{"formula": "Sc₃Mg₃Pt₂", "sg": "No. 189", "xc": "r²SCAN", "V/N [A^3/atom]": 20.4}
{"formula": "La₂Pu₂O₇", "sg": "No. 227", "xc": "r²SCAN", "V/N [A^3/atom]": 15.7}
{"formula": "NaAgBiBr₅", "sg": "No. 15", "xc": "r²SCAN+rVV10", "V/N [A^3/atom]": 31.2}
{"formula": "CoSn₂", "sg": "No. 64", "xc": "r²SCAN", "V/N [A^3/atom]": 18.8, "experimental value": "CoSn2 (I4/mcm): volume 18.42 Å³/atom (diffraction)"}
{"formula": "Ce2NiIr", "sg": "P21/m", "xc": "r²SCAN", "V/N [A^3/atom]": 21.2}
{"formula": "Ba₆IrAg₃", "sg": "No. 14", "xc": "r²SCAN", "V/N [A^3/atom]": 41.9}
{"formula": "AgPuO3", "sg": "Pnma", "xc": "r²SCAN+U", "V/N [A^3/atom]": 14.0}
{"formula": "Pb₂RhF₈", "sg": "No. 2", "xc": "r²SCAN", "V/N [A^3/atom]": 16.0}
{"formula": "KNiPaS₃", "sg": "No. 63", "xc": "r²SCAN", "V/N [A^3/atom]": 22.9}
{"formula": "BaCd2Sb2", "sg": "P-3m1", "xc": "r²SCAN+rVV10", "V/N [A^3/atom]": 32.1}
{"formula": "Ti₆C₄As", "sg": "No. 63", "xc": "r²SCAN", "V/N [A^3/atom]": 11.9}
{"formula": "VRuRhIr", "sg": "No. 47", "xc": "r²SCAN", "V/N [A^3/atom]": 13.6}
{"formula": "Sr₂InSbP", "sg": "No. 11", "xc": "r²SCAN+rVV10", "V/N [A^3/atom]": 32.5}
{"formula": "Lu₂CuB₄O₁₀", "sg": "No. 14", "xc": "r²SCAN", "V/N [A^3/atom]": 8.8, "experimental value": "volume 8.85 Å³/atom (diffraction)"}
{"formula": "LaRh₄Cu", "sg": "No. 187", "xc": "r²SCAN", "V/N [A^3/atom]": 16.9}
{"formula": "Hf₂AlSn", "sg": "No. 11", "xc": "r²SCAN", "V/N [A^3/atom]": 20.7}
{"formula": "NbV₃Ga₂", "sg": "No. 12", "xc": "r²SCAN", "V/N [A^3/atom]": 14.6}
{"formula": "TlYBr₄", "sg": "No. 12", "xc": "r²SCAN+rVV10", "V/N [A^3/atom]": 34.7}
{"formula": "CsRb₂Au₃Sb₂", "sg": "No. 166", "xc": "r²SCAN+rVV10", "V/N [A^3/atom]": 33.1}
{"formula": "Zr2Mn4Al3C3", "sg": "C2/c", "xc": "r²SCAN", "V/N [A^3/atom]": 12.7}
{"formula": "V₆W₅Cr", "sg": "No. 71", "xc": "r²SCAN", "V/N [A^3/atom]": 14.2}
{"formula": "MgPd5Au6", "sg": "Immm", "xc": "r²SCAN", "V/N [A^3/atom]": 16.3}
{"formula": "Mg(NO₃)₃", "sg": "No. 9", "xc": "r²SCAN", "V/N [A^3/atom]": 13.5}
{"formula": "WMo₂Br₁₂", "sg": "No. 162", "xc": "r²SCAN+U+rVV10", "V/N [A^3/atom]": 29.3}